1. Ta2O5 (Pmmn), (010) facet, 13.0 Å thick film: rev-vdW-DF2 valence band maximum below the vacuum level 5.8 eV
2. ordered Sn0.5Ge0.5Se0.5Te0.5 (R3m), neutral copper interstitial defect, 28-atom cell, chemical potentials of the pure elements: rev-vdW-DF2 (remark: doubtful: it includes the strain energy of another functional's geometry) formation energy E_f 1.5 eV
3. Si6C5Ge (Pmm2), neutral C vacancy (site 1 of 3), 48-atom cell, from the pure elements: PET-MAD-S 1.6 (machine-learned potential) formation energy E_f 3.8 eV
4. TiGeO4 (Cmmm): HSE06 hybrid DFT calculated band gap Eg 2.9 eV
5. ZnPS3 (C2/m), sheet, 3 layers: PET-OMat-S+D3(BJ) (machine-learned potential) cleavage energy Ecl 0.3 J/m²
6. Hf3Co2RuB3 (Amm2): SevenNet-0 (machine-learned potential) atomic volume 12 Å³ per atom
7. orthorhombic CrB, carbon incorporated on the boron sublattice, 1/12 substitution: AM05 (remark: doubtful: it includes the strain energy of another functional's geometry) substitution energy 1.5 eV
8. TiZrPTe2, neutral tellurium vacancy (next to 1 Ti and 2 Zr) in a sheet, 20 atoms/cell: DFT (PBE) electronic DOS in a window of about ±0.4 eV centered on the Fermi energy 0.511 states/eV per atom
9. MgZn2O3 (P3m1), (11-20) facet, 9.6 Å thick film: DFT-LDA calculated lowest direct band-gap energy E_dir 1.678 eV; vs measured: MgZn2O3 (alloy, P63mc): band gap = 3.99 eV (film, optical transmission)
10. ordered Ge0.5Sn0.5O2 (Cmmm), (100) facet, 6.5 Å thick film: DFT (PBE) electron affinity (EA) 7.1 eV
11. Sr2TiSnO6 (I4/m), (100) facet, 11.2 Å thick film: WC electron affinity (EA) 3.7 eV
12. ordered ZnS0.5Se0.5 (P-4m2), neutral zinc on the sulfur site, 32-atom cell, chemical potentials of the pure elements: DFT (PBEsol) formation energy E_f 4.7 eV
13. Ti2Al5 (R-3m), neutral aluminum on the titanium site, 28 atoms/cell: DFT (PBEsol) electronic DOS in a window of about ±0.4 eV centered on the Fermi energy 0.617 states/eV per atom
14. MnTe2 (Pa-3), (001) surface, 10.1 Å film: DFT (PBE) maximum local spin moment 3.453 μB
15. AlBAs2, film with its surfaces parallel to the (11-20) planes, ~9 Å thick ({110} of the parent cubic lattice), outermost As replaced by Sb: WC valence band maximum below the vacuum level 4.8 eV
16. ordered Pb2Hf0.5Zr0.5SnO6 (Amm2): DFT (PBE) atomic volume 15 Å³ per atom
17. IrNi2Au (Pmmm), (110) surface, 4.3 Å film: DFT (PBE) WF 5.2 eV
18. SrZn2N2 (P-3m1), (11-20) facet, 5.4 Å thick film: DFT (PBE) valence band maximum below the vacuum level 3.4 eV
19. InGa2Sb3 (P3m1), (11-20) facet, 8.8 Å thick film: HSE06 hybrid DFT electron affinity (EA) 3.8 eV
20. ordered Ga0.5Al0.5As0.5Sb0.5 (R3m), lead incorporated on the aluminum sublattice, 1/7 substitution: DFT (PBE) substitution energy 1.2 eV
21. ordered Mg0.2Zn0.8O (R-3m), neutral zinc vacancy (site 1 of 2), 40-atom cell, chemical potentials of the pure elements: DFT (PBE) formation energy E_f 4.3 eV
22. SnPt2Se6 (C2/m), nanosheet, 2 ML: DFT-LDA valence band maximum below the vacuum level 5.4 eV
23. scheelite-type ZrSiO4, (001) facet, 7.8 Å thick film: DFT (PBEsol) valence band maximum below the vacuum level 7.4 eV
24. alpha-quartz GeO2 (P3121), (0001) surface, 7.7 Å film: PBE+D3(BJ) calculated band gap Eg 2.5 eV; vs measured: bulk GeO2 (hexagonal, quartz type, P3121): band gap = 6.6 eV